{"formula": "wurtzite indium(III) nitride", "sg": "P6_3mc", "xc": "DFT (LDA)", "V/N [Å³/atom]": 15, "observed": "volume = 15.39 Å³/atom (diffraction)"}
{"formula": "CuAl2-type In2Ag", "case": "at a pressure of 2 GPa", "xc": "DFT-PBEsol", "room-temperature resistivity [μΩ cm]": 9}
{"formula": "TaTiC2", "sg": "R-3m", "xc": "DFT-PBE", "V/N [Å³/atom]": 11}
{"formula": "α-zirconium", "case": "at a pressure of 3 GPa", "xc": "DFT-PBE", "remark": "without LO-TO splitting", "highest Γ-point phonon frequency [cm-1]": 166}
{"formula": "pyrite-type PtSb2", "sg": "Pa-3", "xc": "DFT-PBEsol", "calculated electronic band gap [eV]": 0.0, "observed": "band gap = 0.1 eV"}
{"formula": "ScInN2", "sg": "P-4m2", "xc": "PET-OMat-S (machine-learned potential)", "bulk modulus K [GPa]": 126}
{"formula": "beta′-ZnAu", "xc": "PET-OMAD-S (machine-learned potential)", "V/N [Å³/atom]": 15, "observed": "volume = 16.23 Å³/atom (diffraction)"}
{"formula": "VMoSi", "sg": "F-43m", "case": "on the lattice of VCoSi", "xc": "PBE+rVV10L", "calculated electronic band gap [eV]": 0.0}
{"formula": "Ca3NSb", "sg": "Pm-3m", "xc": "vdW-DF-cx", "V/N [Å³/atom]": 22, "observed": "volume = 22.87 Å³/atom (diffraction)"}
{"formula": "cubic lithium sulphide", "xc": "DFT-PBEsol", "average electron effective mass [m_0]": 0.39}
{"formula": "ZnCa2N2", "sg": "I4/mmm", "xc": "PET-OMAD-S (machine-learned potential)", "GH [GPa]": 43.86, "Hill Young's modulus EH [GPa]": 111.9, "νH": 0.276, "longitudinal wave velocity of the polycrystalline aggregate [km s⁻¹]": 6.195, "aggregate shear-wave velocity VS [km s⁻¹]": 3.448, "θD^el [K]": 457.3}
{"formula": "zinc-blende AlAs", "sg": "F-43m", "case": "at 2 GPa", "xc": "revPBE", "hole conductivity effective mass (directional harmonic mean) [m_0]": 0.251}
{"formula": "Al2NiRh", "sg": "P4/mmm", "xc": "DFT-r2SCAN", "D(E) averaged from about 0.2 eV below to about 0.2 eV above EF [states/eV per atom]": 0.402, "mean Fermi velocity ⟨vF⟩ [10⁵ m/s]": 4.746}
{"formula": "sphalerite-type cadmium selenide", "xc": "AM05+U", "hole conductivity effective mass (directional harmonic mean) [m_0]": 0.150, "observed": "CdSe (P63mc): hole mass = 0.6 m_e (density-of-states)"}
{"formula": "AlCuNi", "sg": "P3m1", "xc": "PET-OMat-S (machine-learned potential)", "frequency of the lowest Γ-point optical mode (negative values denote imaginary frequencies) [cm-1]": 109.4}
{"formula": "AlSrSiH", "sg": "P3m1", "xc": "DFT-PBEsol", "elastic stiffness coefficient c13 [GPa]": 25.25, "elastic stiffness coefficient c33 [GPa]": 59.35, "elastic stiffness coefficient c44 [GPa]": 44.67, "νH": 0.187, "longitudinal wave velocity of the polycrystalline aggregate [km s⁻¹]": 5.890, "aggregate shear-wave velocity VS [km s⁻¹]": 3.656}
{"formula": "zincblende boron phosphide", "sg": "F-43m", "xc": "DFT-PBEsol", "remark": "without LO-TO splitting", "highest Γ-point phonon frequency [cm-1]": 810, "observed": "highest zone-centre phonon = 794 cm⁻¹ (zinc blende, 300 K, Raman scattering)"}
{"formula": "Zr2HfCN2", "sg": "P3m1", "xc": "DFT-PBEsol", "bulk modulus K [GPa]": 262}
{"formula": "GaAuLi2", "sg": "F-43m", "xc": "DFT-PBEsol", "elastic stiffness coefficient c44 [GPa]": 59.80, "νH": 0.302}
{"formula": "antifluorite rubidium sulphide", "case": "+0.8% biaxial strain parallel to (001)", "xc": "PBE+D3(BJ)", "V/N [Å³/atom]": 39, "observed": "unstrained Rb2S (Fm-3m): volume = 37.31 Å³/atom (diffraction)"}
{"formula": "AlInSb2", "sg": "P-4m2", "case": "-2.25% biaxial strain parallel to (001)", "xc": "GW (G0W0@PBE)", "calculated electronic band gap [eV]": 1.0}
{"formula": "2H-MoSSe", "sg": "P6_3mc", "xc": "r2SCAN+rVV10", "calculated electronic band gap [eV]": 0.9, "observed": "MoSSe (Janus 1H monolayer, P3m1): optical gap = 1.75 eV (monolayer, 77 K, photoluminescence)"}
{"formula": "Zn2STe", "sg": "P-4m2", "case": "-1.5% biaxial strain parallel to (001)", "xc": "DFT-PBEsol", "calculated electronic band gap [eV]": 0.8, "observed": "unstrained ZnS0.5Te0.5 (alloy): band gap = 2.36 eV"}
{"formula": "Mo2SbP", "sg": "P-6m2", "xc": "DFT-r2SCAN", "D(E) averaged from about 0.2 eV below to about 0.2 eV above EF [states/eV per atom]": 0.553, "mean Fermi velocity ⟨vF⟩ [10⁵ m/s]": 4.985, "GH [GPa]": 104.8, "Hill Young's modulus EH [GPa]": 264.6, "elastic stiffness coefficient c11 [GPa]": 267.3, "elastic stiffness coefficient c12 [GPa]": 104.0}